Cd1 Cl3 Rb1 (P6_3/mmc, No. 194), +0.75% biaxial strain parallel to (10-10) by r2SCAN → volume per atom 29.5 Å3/atom [observed: unstrained Cd1 Cl3 Rb1 (Pnma): volume 26.90 Å³/atom (diffraction)]
ZrTiSi2 (P21/m) by PBEsol → electronic density of states near the Fermi level (within about 0.2 eV) 0.291 states/eV per atom, arithmetic mean of the Voigt and Reuss shear moduli 98.97 GPa, Young's modulus (Voigt–Reuss–Hill average) 244.0 GPa, Poisson's ratio νH in the Hill approximation 0.232, isotropic aggregate VP 7.481 km s⁻¹, polycrystalline shear wave velocity 4.417 km s⁻¹
Sn2Si3C4Ge (R3m), at 3 GPa by r2SCAN → volume per atom 14.2 Å3/atom
F5 V1 (P4/n, No. 85) by HSE06+D3 (remark: doubtful: two programs disagree under rVV10) → lowest Γ-point phonon frequency excluding acoustic modes (imaginary reported as negative) 10.80 cm⁻¹
C1 N2 Si1 (Pmn2_1, No. 31) by PBEsol → volume per atom 8.9 Å3/atom
hexagonal LiO (P63/mmc), +1.6% biaxial strain in the (0001) plane, other dimensions held by r2SCAN → strain energy per atom 1.627 meV atom⁻¹, mean in-plane normal stress in the tension-positive convention 3.439 GPa
Pt1 Se6 Sr1 (P-1, No. 2) by PBEsol → D_calc 5.239 g/cm³, avg. NN distance rNN 2.505 Å, unit-cell parameter a 5.639 Å, lattice constant b 5.812 Å, lattice parameter c 7.790 Å, ⟨dNN⟩ (Sr site, 8-fold coordination) 3.177 Å
Ag1 Ga2 Li1 Se4 (I-42m, No. 121) by PET-OMAD-S+D3(BJ) (machine-learned potential) (remark: without LO-TO splitting) → maximum zone-center phonon frequency (no LO-TO splitting) 414 cm⁻¹
MgAgAs-type TiPtGe, uniaxial strain ∥ [110]: +1.5% by PBEsol → lowest Γ-point phonon frequency excluding acoustic modes (imaginary reported as negative) 192.7 cm⁻¹, average ε∞ 19.33, polarization-averaged long-wavelength refractive index 4.396
Al1 Ga3 P2 Sb2 (Cmm2, No. 35), +4.5% [001] uniaxial strain, lateral dimensions fixed by WC → calculated bandgap energy 0.00 eV
PbTiO3 (P21/m), -3% biaxial strain in the (100) plane by PBEsol → volume per atom 14.6 Å3/atom [observed: unstrained PbTiO3 (P4mm): volume 12.62 Å³/atom (298 K, diffraction)]
ordered Si0.5Sn0.5 (P-6m2, No. 187), -2% biaxial strain parallel to (0001) by SCAN → calculated Eg (direct) 0.657 eV
GaFeN8 (P-1) by PBEsol → B0 229 GPa
C4 Si3 Ti1 (P-4m2, No. 115) by GFN1-xTB (tight binding) → volume per atom 11.3 Å3/atom
stannite Cu2ZnGeTe4, uniaxial strain ∥ [110]: -1.5% by PBEsol → strain energy per atom 1.250 meV atom⁻¹, σ (uniaxial, tension positive) -0.976 GPa
rock-salt ZnSe by RPA@r²SCAN → ΔEf -0.59 eV per atom [observed: ZnSe (F-43m): formation enthalpy -163.2 kJ/mol (298 K)]